Computed values

At the r2SCAN meta-GGA level, O1 Sc3 Zn3 (Fd-3m, No. 227) shows a magnetic moment per atom of 0.00 Bohr magnetons per atom.
According to revTPSS, Al1 Fe2 (P-3m1, No. 164) has a max. atomic moment of 2.22 μB, a magnetisation μ0M of 1.42 T, an absolute DOS spin polarization at EF of 13 % and an energy gain of the FM state over the most stable alternative spin configuration of 79 meV per magnetic atom.
At the HSE06 hybrid DFT level, Ag1 F5 Mg1 (P-1, No. 2) shows a birefringence at 193 nm from the HSE06 band structure of 0.743 and an index of refraction at λ = 193 nm (HSE06) of 1.75.
At the r2SCAN meta-GGA level, the La1 S1 (21-30) surface (P6₃/mmc, No. 194) shows a surface formation energy of 0.91 J/m^2.
In the lab, PdSn (Pnma) shows a volume of 18.74 Å³/atom (diffraction). At the r2SCAN meta-GGA level, PdSn (Pnma) shows a V/N of 19.5 Å^3/atom.
According to r2SCAN meta-GGA, B2 C1 Zr2 (P6₃/mmc, No. 194) has a V/N of 11.4 Å^3/atom.
At the HSE06+D3 level, Sr1 Te2 (P6₃/mmc, No. 194) shows a V/N of 41.1 Å^3/atom.
At the Boltzmann transport in two models of scattering (r²SCAN's bands fitted to HSE06's, with spin-orbit coupling) level, B4 W1 (P6₃/mmc, No. 194) (temperature: 600, bands: hse06, doping: 20) shows a two-signed S(600 K) of 0.0 uV/K.
At the r2SCAN meta-GGA level, the Hf1 Mo1 (110) surface (Pm-3m, No. 221) shows a WF of 4.50 eV.
At the r2SCAN meta-GGA level, SrZn2As2 (P-3m1) shows a V/N of 22.4 Å^3/atom.
According to r2SCAN meta-GGA, the Bi3 Nb1 O7 (110) surface (P-1, No. 2) has an IP of 4.90 eV.
At the Boltzmann equation in r²SCAN level, Cs2Se2S (Pmc21) shows a coherence fraction κC/(κP + κC) at 300 K from r2SCAN BTE calculations of 28.00 %, a max-to-min anisotropy ratio of the phonon thermal conductivity at 300 K from r²SCAN BTE calculations of 1.21, a minimum principal component of κph(300 K) from the BTE at the r²SCAN level of 0.34 W/(m·K), a mean phonon Γ/ω at 300 K (r2SCAN BTE) of 6.80 % and a r²SCAN-calculated mean κph at 300 K of 0.38 W/(m·K).